Computed values

HISS run on GaGePt [F-43m, #216], in the CoGaGe lattice finished: electronic DOS in a window of about ±0.2 eV centered on the Fermi energy = 0.245 states/eV per atom, ⟨vF⟩ = 12.04 10⁵ m/s
HSE06 run on As2Ga4PSb [I-4, #82], -1% [110] uniaxial strain finished: avg. transverse strain εT = 0.220 %
r2SCAN run on InMg2Ni3 [R-3m, #166] finished: heat of formation = -0.13 eV per atom
PBEsol run on B2NP [P-4m2, #115] (remark: doubtful: the gap is so narrow that the bands may be inverted) finished: mh* (harmonic average over directions) = 0.245 m₀
PBEsol+SOC run on AgErS2 [R-3m, #166] finished: electronic DOS in a window of about ±0.2 eV centered on the Fermi energy = 1.481 states/eV per atom, largest on-site spin moment = 2.499 Bohr magnetons, magnitude of the largest atomic orbital magnetic moment = 3.154 Bohr magnetons
PBEsol run on K5RbOTe2 [I4mm] finished: mh* (harmonic average over directions) = 0.651 m₀, Voigt–Reuss–Hill shear modulus = 8.95 GPa, isotropic Young's modulus in the Voigt–Reuss–Hill (VRH) scheme = 22.10 GPa, max. Γ phonon freq. (computed cell) = 326.4 cm⁻¹, energy relative to the composition-weighted average of Rb6OTe2 and K6OTe2 in their Fm-3m forms = 1.957 meV per atom, Poisson's ratio (Hill) = 0.234
PBEsol run on AuCs2H6Sc [Cm, #8] finished: heat of formation = -0.26 eV per atom
HSE12 run on Bi2Cs2PbSr [P-4m2, #115] finished: atomic volume = 47.9 Å^3/atom
PBEsol run on AgTi2Zr [P4/mmm, #123] finished: atomic volume = 18.0 Å^3/atom
SevenNet-0 (machine-learned potential) run on Zr4VCr3Ge4 [C2/m] finished: Debye temperature from elastic wave velocities = 325.1 K
r2SCAN+rVV10 run on CoAgSn2 [P-3m1] finished: ρλ perpendicular to the c-axis = 7.749 10⁻¹⁶ Ω m², bulk resistivity × MFP, c direction = 32.62 10⁻¹⁶ Ω m²
HSE06 run on ordered PbSe0.8Te0.2 [C2/m, #12], -0.75% [001] uniaxial strain finished: distance from tellurium to the furthest atom in its first coordination sphere = 3.214 angstrom, avg. transverse strain εT = 0.256 %
SevenNet-0 (machine-learned potential) run on BaPbBiTaO6 [Cm] finished: heat of formation = -2.19 eV per atom
optB88-vdW run on ordered PbSe0.75Te0.25 [Cmmm, #65] finished: theoretical band gap Eg = 0.28 eV
SG4 run on ordered Ba0.5Ca0.5As [P-6m2, #187], -1% [1-100] uniaxial strain (remark: without LO-TO splitting) finished: highest phonon wavenumber at q = 0 (without LO–TO splitting) = 223 cm⁻¹
PBEsol run on MgPt5 [P4/mmm, #123] finished: second-order elastic constant C33 = 304.5 GPa, second-order elastic constant C44 = 85.14 GPa, Poisson's ratio (Hill) = 0.353, isotropic aggregate VP = 4.209 km/s, polycrystalline transverse sound velocity = 2.007 km/s, Debye temperature from elastic wave velocities = 271.9 K
r2SCAN run on HgTe [P42/mnm, #136] finished: lattice parameter a = 8.039 angstrom, lattice parameter c = 4.648 angstrom, ρ = 7.257 g/cm3, average nearest-neighbor distance = 2.812 angstrom [expt.: HgTe (zincblende, F-43m): density 8.08 g/cm³]
PBEsol run on VCo2 [Immm] finished: net magnetization = 0.41 μB/atom
r2SCAN+rVV10 run on ordered Sn0.25Ge0.75S [P3m1, #156] (remark: doubtful: it relaxed to a cell whose proportions differ from the given one's by over 8%; without LO-TO splitting) finished: highest phonon wavenumber at q = 0 (without LO–TO splitting) = 357 cm⁻¹
AM05 run on MoPt6Ta [P-6m2, #187] finished: theoretical band gap Eg = 0.00 eV
AM05 run on AgSc2Sn [Fm-3m, #225] finished: heat of formation = -0.51 eV per atom
HSE06 run on γ-BrCu [F-43m, #216], at a pressure of 0.5 GPa finished: atomic volume = 23.4 Å^3/atom [expt.: BrCu (F-43m) at ambient pressure: volume 23.09 Å³/atom (diffraction)]
r2SCAN run on ordered In0.25Ga0.75As [Pmm2, #25], (010)-plane biaxial strain: +0.5% (remark: without LO-TO splitting) finished: highest phonon wavenumber at q = 0 (without LO–TO splitting) = 262 cm⁻¹
HSE06 run on ordered Ta0.75Nb0.25Pd [I4/mmm, #139] finished: atomic volume = 16.0 Å^3/atom
r2SCAN+D3(BJ) run on BiSbOS2 [P4/nmm], +1.5% biaxial strain in the (001) plane finished: out-of-plane strain ε⊥ for the (001) orientation = -1.049 %
PBEsol run on CrB-type BNi, shear strain of +4.5% between the [100] and [010] directions finished: electronic DOS in a window of about ±0.2 eV centered on the Fermi energy = 0.289 states/eV per atom, ⟨vF⟩ = 4.549 10⁵ m/s, energy relative to the unstrained structure = 6.912 meV per atom, shear stress σs = 6.290 GPa
PBEsol run on Ta2NbRu [Fm-3m] finished: heat of formation = -0.27 eV per atom
HSE06 run on ordered Sn0.375Si0.125Ge0.5 [Cm, #8] finished: electronic DOS in a window of about ±0.2 eV centered on the Fermi energy = 0.037 states/eV per atom
PET-MAD-S 1.6 (machine-learned potential) run on Mo2P3 [P-6m2, #187], (0001)-plane biaxial strain: +2.25% finished: lowest ω_opt(Γ) (< 0 if imaginary) = 146.6 cm⁻¹
r2SCAN+rVV10 run on Cd3MgSSe3 [R3m, #160] finished: theoretical band gap Eg = 1.33 eV
PET-OMat-S (machine-learned potential) run on CdSnS2 [C2/m] finished: atomic volume = 23.0 Å^3/atom
MACE-MPA-0 (machine-learned potential) run on C2CuNa [P4/mmm, #123], uniaxial strain ∥ [100]: +1%, transverse dimensions constant finished: energy relative to the unstrained structure = 0.231 meV per atom, uniaxial tensile stress (negative in compression) = 0.414 GPa